Simulation summary

[Stillinger-Weber (force field)] ordered Cd₀.₂Zn₀.₈S in I4̄m2: bulk modulus B_0 = 75 GPa
[PET-MAD-S 1.6 (machine-learned potential)] YSc₂Al₂N₅ in R3̄m: bulk modulus B_0 = 203 GPa
[rVV10] ReSTe in R3m: bulk modulus B_0 = 46 GPa
[PBE] δ-WN in P-6m2: bulk modulus B_0 = 376 GPa; vs experiment: bulk modulus = 383 GPa
[PET-MAD-S 1.6+D3(BJ) (machine-learned potential)] AlB2N2P in Cm: bulk modulus B_0 = 84 GPa
[PET-OMat-S (machine-learned potential)] ZrRuPdSi₂ in I4̄m2: bulk modulus B_0 = 174 GPa
[PET-OMAD-S (machine-learned potential)] PdSe in Fm3̄m: bulk modulus B_0 = 119 GPa
[PBEsol] hexagonal HfB₂: bulk modulus B_0 = 266 GPa; vs experiment: bulk modulus = 210 GPa (298 K, derived from measured Young's and shear moduli; common value for TiB2, ZrB2 and HfB2)
[PET-OMat-S (machine-learned potential)] Ca₂MgNiO₆ in P4/mmm: bulk modulus B_0 = 104 GPa
[MACE-MPA-0 (machine-learned potential)] La₂ScTiO₆ in Fm3̄m: bulk modulus B_0 = 179 GPa
[r²SCAN+rVV10] Al in Fm-3m: bulk modulus B_0 = 94 GPa; vs experiment: bulk modulus = 70 GPa (approximate)
[LDA] VTiN₂ in P3̄m1: bulk modulus B_0 = 327 GPa
[r²SCAN] ordered Sn₀.₅Ge₀.₅ in P6₃/mmc: bulk modulus B_0 = 59 GPa
[PBEsol] c-HfO₂: bulk modulus B_0 = 265 GPa; vs experiment: HfO2 (PbCl2 type, Pnma): bulk modulus = 340 GPa
[PBE] In₂AlN₃ in I4̄m2: bulk modulus B_0 = 143 GPa
[MACE-MPA-0 (machine-learned potential)] CoPdCu in P3m1: bulk modulus B_0 = 161 GPa
[PBE] Cd₄Mg₂S₅Te in P3m1: bulk modulus B_0 = 49 GPa
[PET-OMAD-S (machine-learned potential)] Cd₂Zn₃Se₂Te₃ in R3m: bulk modulus B_0 = 49 GPa
[PET-OMat-S (machine-learned potential)] RuNi₂Si₆ in I4/mmm: bulk modulus B_0 = 155 GPa
[PBE] HfTaC₂ in P4/mmm: bulk modulus B_0 = 279 GPa
[PBE+D3(BJ)] chalcopyrite CdSnAs2 in I-42d: bulk modulus B_0 = 52 GPa
[PET-OMat-S (machine-learned potential)] CaZrMn₄Si₄ in C2/m: bulk modulus B_0 = 130 GPa
[r²SCAN] ordered Ta₀.₅Nb₀.₅Bi in Imm2: bulk modulus B_0 = 120 GPa
[CHGNet 0.3.0 (machine-learned potential)] half-Heusler MnCuSb (remark: not the ground state): bulk modulus B_0 = 95 GPa; vs experiment: bulk modulus = 58.2 GPa (powder, synchrotron XRD in a diamond anvil cell)
[PET-OMAD-S (machine-learned potential)] Li₂CdSiTe₄ in I4̄: bulk modulus B_0 = 27 GPa
[MACE-MPA-0 (machine-learned potential)] 9R-ZnS in R3m: bulk modulus B_0 = 69 GPa; vs experiment: ZnS (phase not stated): bulk modulus = 77.1 GPa
[PBE] NaLaHf₂O₆ in P4/mmm, at p = 12 GPa: bulk modulus B_0 = 218 GPa
[SevenNet-0 (machine-learned potential)] La₂Co₃AuSi₄ in P4̄m2: bulk modulus B_0 = 119 GPa
[PET-OMat-S (machine-learned potential)] TaVFe₂ in P4/mmm: bulk modulus B_0 = 211 GPa
[LDA] Y₃TlZnP₄ in P4̄3m: bulk modulus B_0 = 47 GPa
[MACE-MPA-0 (machine-learned potential)] Y₄PO₄Cl in P2/m: bulk modulus B_0 = 94 GPa
[PBE] KLaTi2O6 in Fm-3m (remark: doubtful): bulk modulus B_0 = 176 GPa